Calculated properties

- La2Se2S (Cmc21): r²SCAN and r²SCAN+rVV10 (remark: signs depend on the cell's orientation) ionic Pockels coefficient r13 2.17 pm/V, ionic Pockels coefficient r51 1.91 pm/V, ionic Pockels coefficient r33 -0.44 pm/V, ionic Pockels coefficient r23 -0.82 pm/V, ionic Pockels coefficient r42 0.14 pm/V
- Ba5Ge3F (I4/mcm), F 1s core level, reference: LiF, in space group 225: r2SCAN core-level binding energy shift 3.55 eV, initial-state term of the binding energy shift ΔE_B 5.86 eV, final-state contribution to the CLS -2.31 eV
- ZrAsO4 (Cm): r2SCAN enthalpy of formation -2.5 eV atom⁻¹
- Mg2SnSiN4 (I-42m), holes in the valence band: r²SCAN + spin-orbit coupling highest power factor normalised by the relaxation time at room temperature 12 ×10¹⁰ W/(m K² s), highest power factor normalised by the relaxation time at 600 K 22 ×10¹⁰ W/(m K² s), highest power factor normalised by the relaxation time at 900 K 31 ×10¹⁰ W/(m K² s)
- graphite (C) (P63/mmc): r²SCAN+rVV10 mean linear CTE at room temperature 7.2 ×10⁻⁶ K⁻¹, mean linear CTE at room temperature (full QHA) 8.3 ×10⁻⁶ K⁻¹, mode-averaged Grüneisen parameter ⟨γ⟩ at room temperature 0.49, isochoric temperature derivative of pressure at room temperature 0.79 MPa/K, zero-point lattice expansion ΔV/V 0.99 % of volume, V(300 K) 8.84 Å³ per atom; vs observed: linear thermal expansion coefficient = 8 10⁻⁶/K (graphite, polycrystal, 293 to 373 K, fired graphite), Grüneisen parameter = 0.38 (graphite, along c), volume = 8.82 Å³/atom (diffraction)
- BaGe2As2 (P42mc): r²SCAN + spin-orbit coupling (remark: The undoped crystal's own electrons and holes change the coefficient by 10 μV/K or more up to 10¹⁸ per cm³ at 600 K and up to 10¹⁹ at 900 K, and the second set's often at heavier doping and lower temperature too. Those values hang on the gap, and on giving electrons and holes the same relaxation time. r2SCAN usually makes a gap too narrow. HSE06 gives these bands a gap of 0.69 eV) intrinsic electrical conductivity divided by the relaxation time at room temperature 0.00043 ×10¹⁸ per Ω m s, intrinsic electrical conductivity divided by the relaxation time at 600 K 0.071 ×10¹⁸ per Ω m s, intrinsic electrical conductivity divided by the relaxation time at 900 K 0.49 ×10¹⁸ per Ω m s
- monoclinic VO2 (P21/c): r²SCAN+U pressure derivative of the highest mode frequency 4.0 cm-1/GPa, Grüneisen parameter of the highest-frequency mode 1.02, modulus of volume elasticity 208 GPa; vs observed: bulk modulus = 194 GPa (monoclinic M1, single crystal, 300 K, single-crystal XRD equation of state)
- ZnInPS (R3m): r2SCAN rms vibrational amplitude of zinc in the c direction at 298 K 0.103 Å, rms displacement of Zn perpendicular to c at 298 K 0.119 Å, rms vibrational amplitude of indium in the c direction at 298 K 0.105 Å, rms displacement of In perpendicular to c at 298 K 0.100 Å, rms vibrational amplitude of phosphorus in the c direction at 298 K 0.095 Å, rms displacement of P perpendicular to c at 298 K 0.096 Å
- La5Sn2O12 (C2/m): r2SCAN (remark: without LO-TO splitting) highest phonon wavenumber at q = 0 (without LO–TO splitting) 610 cm-1
- Sr3As2 (Pnma), holes in the valence band: HSE06 + spin-orbit coupling peak τ-scaled power factor σS²/τ at room temperature under the constraint abs(S) ≥ 100 μV K⁻¹ 4.4 ×10¹⁰ W/(m K² s)
- C6H4N10S2Zn (C2/c), holes in the valence band: HSE06 + spin-orbit coupling (remark: The holes are so heavy that they may hop rather than move in bands, which the calculation assumes) thermopower at 600 K for a doping level of 1e+18 cm⁻³ 796 μV/K, thermopower at 600 K for a doping level of 1e+19 cm⁻³ 597 μV/K, thermopower at 600 K for a doping level of 1e+20 cm⁻³ 399 μV/K, thermopower at 600 K for a doping level of 1e+21 cm⁻³ 200 μV/K
- NaTiO(AsO4) (P21/c): r2SCAN frequency of the most intense IR-active phonon 601 cm-1, integrated IR intensity (strongest peak) 2253 km/mol, summed IR intensity ΣI_IR 9029 km/mol, highest LO frequency of the IR-active modes 941 cm-1
- Gd6IrO12 (R-3): r2SCAN (remark: without LO-TO splitting) highest phonon wavenumber at q = 0 (without LO–TO splitting) 696 cm-1
- SrCaGe (Pnma): r2SCAN vib. free energy (50 K) 23 meV atom⁻¹, vib. free energy (100 K) 17 meV atom⁻¹, vib. free energy (200 K) -8 meV atom⁻¹, vib. free energy (298 K) -44 meV atom⁻¹, vib. free energy (600 K) -198 meV atom⁻¹, vib. free energy (1000 K) -464 meV atom⁻¹
- MnIn2AlS6 (C2/c): r²SCAN and PBEsol+U highest LO frequency of the IR-active modes 391 cm-1
- Mg2HgZn2Se5 (I-4m2): r²SCAN+rVV10 mean on-site force constant Φ_ii of Mg 103 N/m, mean on-site force constant Φ_ii of Hg 75 N/m, mean on-site force constant Φ_ii of Zn 92 N/m, mean on-site force constant Φ_ii of Se 124 N/m